orthorhombic lead chloride, sheared by +1.5% between the [010] and [100] axes by GW (G₀W₀@HSE06) => calculated band gap 5.67 eV [observed: PbCl2 (Pnma): band gap 4.86 eV (probably a direct gap, at an unstated temperature, from optical spectra, on microcrystals embedded in NaCl)]
A15 V3Au by WC => calculated band gap 0.00 eV [observed: band gap 0 eV (A15, a metal, no gap)]
La3CuSnSe7 (P6_3) by AM05 => calculated band gap 1.37 eV
Cu2SnTe3 (Cm), ordered variant in Cm by HSE06 => calculated band gap 0.00 eV